DFT results

CuAu-ordered GaAlN2
functional: RPBE
average high-frequency dielectric constant: 5.074
measured: Al0.5Ga0.5N (alloy, P63mc): electronic permittivity = 4.4 (film, in the basal plane, infrared ellipsometry)